Simulation summary

| Formula | Space group | Case | Method | Remark | Result | observed |
|---|---|---|---|---|---|---|
| Cd6S5Se | P3m1 | substitutional As on the Se site (As_Se), substituted fraction x = 1/4 | DFT (r2SCAN) | - | length of lattice vector a 4.178 Å; unit cell dimension c 20.58 Å; mean dopant–neighbour distance over the 4 closest atoms 2.597 Å; per-atom volume change ΔV/V0 -0.091 % | - |
| HfTeS | - | two-dimensional (2D) nanosheet | DFT (PBE) | - | work function φ 4.91 eV | - |
| NbMnGe4 | C2/m | (100) surface, 12.6 Å film | DFT (PBE) | - | average nearest-neighbour interatomic distance 2.642 Å; slab thickness between the outermost nuclei 11.09 Å; smallest interatomic separation 2.554 Å | - |
| B2 RuTi | - | (110) surface, 10.9 Å thin film | PET-OMat-S (machine-learned potential) | - | surface energy 2.52 J/m2 | - |
| In2Ga2SSe3 | P3m1 | - | DFT-LDA | doubtful: it includes the strain energy of another functional's geometry | E_form -0.51 eV per atom | - |
| Al3NPSb | Cm | (010) surface, 3.6 Å thin film | DFT (r2SCAN) | - | E_vac − E_CBM 3.63 eV | - |
| Ga3Al2P2As3 | R3m | (11-20) surface, 8.0 Å film | SCAN | doubtful: it includes the strain energy of another functional's geometry | surface energy 0.82 J/m2 | - |
| Cs4HfZrIBr11 | Cm | - | DFT (r2SCAN) | doubtful: it includes the strain energy of another functional's geometry | mixing energy relative to Cs4HfZrI12 and Cs4HfZrBr12 in the R-3m structure 3.164 meV per atom | - |
| CdMgSTe | P3m1 | (11-20) surface, 4.3 Å film | HSE06@PBE | - | ionization potential 6.64 eV | - |
| Au | - | (001) film, about 10 Å thick | DFT (r2SCAN) | - | work function φ 5.08 eV | - |
| Sr2Sc2CAs2 | P-6m2 | substitutional Ge on the C site (Ge_C), substituted fraction x = 1/4 | DFT (r2SCAN) | - | mean density of states in a window of roughly ±0.4 eV centred on EF 0.290 states/eV per atom | - |
| Rh2O3 | R-3c | (0001) surface, 7.0 Å film | hybrid DFT (HSE06) | - | calculated band gap 1.74 eV | bulk Rh2O3 (I, R-3c): band gap = 1.4 eV |
| Nb5Se4 | I4/m | neutral vacant Nb site (Va_Nb) (7-fold site), 27 atoms per supercell | DFT (PBEsol) | - | mean density of states in a window of roughly ±0.4 eV centred on EF 0.459 states/eV per atom | - |
| SnSi4C2Ge3 | Cm | - | DFT (PBEsol) | - | mean density of states in a window of roughly ±0.4 eV centred on EF 0.077 states/eV per atom | - |
| Cd2HgSeTe2 | P3m1 | (11-20) surface, 6.8 Å thin film | DFT-LDA | doubtful: it includes the strain energy of another functional's geometry | surface energy 0.40 J/m2 | - |
| fluorite-type Al2Cu | Fm-3m | neutral Al vacancy, 24-atom cell | DFT (r2SCAN) | - | average outward displacement of the defect's nearest neighbors 0.029 Å; maximum change in position of a host atom 0.029 Å | - |
| 2H-tungsten ditelluride | - | two-dimensional (2D) nanosheet, 2L | r2SCAN+rVV10 | - | calculated band gap 1.05 eV | WTe2 (1T' monolayer, Pmn21): band gap = 0.06 eV (monolayer, film, doped, ARPES) |
| TiMoS2Te2 | P3m1 | In substituting for Ti, 1 in 4 | PET-OMAD-S (machine-learned potential) | doubtful: it includes the strain energy of another functional's geometry | substitution energy 2.72 eV | - |
| TiTaMo2Si8 | C222 | - | vdW-DF-cx | doubtful: it includes the strain energy of another functional's geometry | E_form -0.50 eV per atom | - |
| ZnCdSSe | I212121 | - | Stillinger-Weber (force field) | - | mixing energy relative to Cd2SSe and Zn2SSe in the P-4m2 structure 9.672 meV per atom | - |
| ordered Sc0.25Ga0.75N | Pm-3m | - | SevenNet-l3i5 (machine-learned potential) | - | E_form -0.48 eV per atom | - |
| In2AlPSb2 | P3m1 | (11-20) surface, 6.5 Å film | DFT (PBEsol) | - | average nearest-neighbour interatomic distance 2.606 Å; slab thickness between the outermost nuclei 5.243 Å; smallest interatomic separation 2.375 Å | - |
| ordered In0.5Al0.5P | - | (11-20)-oriented slab, ~8 Å slab cut parallel to the {110} planes of the cubic parent structure | DFT (PBE) | - | E_vac − E_CBM 4.02 eV | - |
| Ta3Al5 | Pmmm | neutral Al vacancy (site 1 of 4), 32-atom cell, Ta-rich | DFT (r2SCAN) | - | defect formation energy 2.08 eV | - |